At the PBEsol level, HgBaF₄ (R3̄m) (under 2 GPa pressure) shows a calculated band-gap energy of 2.3 eV.

According to r²SCAN, Ga₅PAs₄ (R3m) (under biaxial strain of +1.5% in the (0001) plane, other dimensions fixed) has a calculated band-gap energy of 0.9 eV. In experiments on unstrained Ga5PAs4 (alloy, F-43m), the band gap is 1.62 eV (300 K).

According to PBE0, AlGaInAs₃ (Pmm2) (+0.75% axial strain in the [001] direction) has a calculated band-gap energy of 2.0 eV.

According to PBEsol, Pb₅SeTe₄ (I4/mmm) has a calculated band-gap energy of 0.4 eV.

According to PBE0@PBE, SnZrSe₄ (I4̄) has a calculated band-gap energy of 2.4 eV.

According to LDA+U, T-YTaO4 (I41/a) has a calculated band-gap energy of 4.3 eV. Experimentally, YTaO4 (phase not stated) has an optical gap of 5.2 eV (luminescence excitation spectrum).

At the r²SCAN level, La2Al3In (Pmm2) (+2% biaxial strain in the (001) plane, other dimensions held) shows a calculated band-gap energy of 0.0 eV.

At the r2SCAN0+D4 level, Ga4Al2P5As (Pmm2) (at 1 GPa) shows a calculated band-gap energy of 2.9 eV.